Computed values

Compound  Space group  System  Functional  Remark  Result  observed
monoclinic Cs₂ZnPo₂  C2/c  Ga on the Zn site (Ga_Zn), 1/6 substitution  r²SCAN  -  net spin magnetic moment per cell 1 μB; largest local magnetic moment (spin contribution) 0.177 μB  -
Ag3Br2Cl2  P-1  -  vdW-DF2  -  E_f -0.70 eV/atom  -
A15 V₃Ge  -  Mo on the vanadium site (Mo_V), x_Mo = 16.7%  HSE06  -  density of electronic states g(E) within roughly 0.4 eV on either side of the Fermi level 0.717 states/eV per atom  -
tetragonal hafnium telluride HfTe₄  P4/mcc  -  PET-OMat-S (machine-learned potential)  -  E_f -0.53 eV/atom  -
DyPtSb  F-43m  -  MS0  -  calculated bandgap 0.00 eV  -
rhombohedral barium lanthanum yttrium oxide Ba₃LaY₃O₉  R3  -  SevenNet-l3i5 (machine-learned potential)  -  E_f -3.13 eV/atom  -
V6IrAu  Pm-3  -  PBEsol  -  E_f -0.30 eV/atom  -
monoclinic Ir₄Al₃Sn₃ intermetallic  P2/m  -  HSE06  -  average volume per atom 17.4 Å3/atom  -
orthorhombic Pt₃AgCu₂Al₂ intermetallic  Pmmm  neutral vacancy on the Al sublattice (V_Al), cell size N_atoms = 32  r²SCAN+D3(BJ)+SOC  -  density of electronic states g(E) within roughly 0.4 eV on either side of the Fermi level 0.242 states/eV per atom  -
ZrAuIn  P-62m  (10-10) surface, 18.7 Å film  r²SCAN+SOC  doubtful: it includes the strain energy of another functional's geometry  specific surface energy 1.57 J/m2  -
orthorhombic copper germanium sulphide  Imm2  (010) face, film thickness 22.1 Å  SG4  -  density of electronic states g(E) within roughly 0.2 eV on either side of the Fermi level 0.079 states/eV per atom  -
rhombohedral magnesium lanthanum iron oxide MgLa₂FeO₆  R3̄  -  r²SCAN  doubtful  density of electronic states g(E) within roughly 0.4 eV on either side of the Fermi level 0.231 states/eV per atom; spin polarization near the Fermi level 93.80 %  -
Pt3CuAl6  P3m1  neutral Cu-on-Al antisite (site 5 of 6), 40-atom cell  r²SCAN  -  mean outward displacement of first-shell atoms from the defect site -0.021 Å; maximum change in position of a host atom 0.145 Å  -
hexagonal platinum disulphide  P6₃mc  -  rev-vdW-DF2  -  average volume per atom 19.2 Å3/atom  PtS2 (P-3m1): volume 18.26 Å³/atom (diffraction)
tetragonal La₅CoSn intermetallic  P4/mmm  Ni on the Co site (Ni_Co), 1/4 substitution  PET-OMat-S (machine-learned potential)  -  substitutional energy -0.33 eV  -
cubic MgPtNiAl intermetallic  F4̄3m  -  r²SCAN-L  -  density of electronic states g(E) within roughly 0.2 eV on either side of the Fermi level 0.492 states/eV per atom; average Fermi velocity 6.553 10⁵ m/s  -
monoclinic In₃NAsSb  Cm  -  HSE06  -  density of electronic states g(E) within roughly 0.2 eV on either side of the Fermi level 0.065 states/eV per atom  -
trigonal K₂SrPbGe₂O₇  P3  -  PBEsol  -  average volume per atom 18.0 Å3/atom  -
NaHCN2  Pbcm  neutral N vacancy (3-fold site), 40-atom cell  BLYP  -  calculated energy separation between the highest filled and lowest empty states 0.975 eV  -
hexagonal NaBC  P6̄m2  Ga on the B site (Ga_B), 1/12 substitution  MS-PBEl  doubtful: it includes the strain energy of another functional's geometry  substitutional energy 2.70 eV  -
monoclinic Ag₇Cu₂ intermetallic  C2/m  -  PBEsol  doubtful  density of electronic states g(E) within roughly 0.4 eV on either side of the Fermi level 0.257 states/eV per atom  -
tetragonal vanadium(IV) oxide  I4/m  -  LDA  -  magnetic moment 0.33 μB/atom  -
tetragonal nickel germanide Ni₃Ge  I4/mmm  -  LDA  doubtful: it includes the strain energy of another functional's geometry  E_f -0.25 eV/atom  Ni3Ge (Pm-3m): formation enthalpy -117 kJ/mol, or -0.303 eV/atom
orthorhombic LaRhAgGa₂ intermetallic  Cmme  Au on the Ag site (Au_Ag), 1/6 substitution  HSE12  -  density of electronic states g(E) within roughly 0.4 eV on either side of the Fermi level 0.390 states/eV per atom  -